Simulation summary

tetragonal Cs₂TiClBr₅ (I4mm, tetragonal) (same cell size and shape as Cs₂HfClBr₅) was studied in GGA-PBEsol, where its bulk modulus equals 8 GPa.
La2AgSi (Fm-3m) was studied in optB86b-vdW, where its bulk modulus equals 63 GPa.
Within GGA-PBEsol, TiBi2Sb (Cmc21) (on the lattice of HfBi2Sb) is found to have a bulk modulus of 54 GPa.
hexagonal ScAuSn (P6₃/mmc, hexagonal) was studied in GGA-PBEsol, where its bulk modulus equals 96 GPa.
Within r²SCAN, trigonal TaWAl₁₀ (P312, trigonal) is found to have a bulk modulus of 131 GPa.
Within GGA-PBEsol, orthorhombic V₁₁Ni (Immm, orthorhombic) is found to have a bulk modulus of 201 GPa.
Within HSE, tetragonal ZrGaNi₆ (P4/mmm, tetragonal) is found to have a bulk modulus of 188 GPa.
In the lab, ZrS2 (P-3m1) shows a bulk modulus of 32.7 GPa (powder, synchrotron XRD without pressure medium). ZrS2 (P63mc) was studied in rVV10, where its bulk modulus equals 38 GPa.
Within GGA-PBEsol, monoclinic BePbPSb (Cc, monoclinic) is found to have a bulk modulus of 57 GPa.
orthorhombic ordered CsRu₂As₁.₅P₀.₅ (Amm2, orthorhombic) was studied in r²SCAN, where its bulk modulus equals 43 GPa.
Within MACE-MPA-0 (machine-learned potential), Hf3RhNi2Al3 (P-62m) is found to have a bulk modulus of 153 GPa.
Within PET-MAD-S 1.6 (machine-learned potential), Be2ZnCd2SSe4 (Cc) (P1 order with 58% unlike pairs) is found to have a bulk modulus of 61 GPa.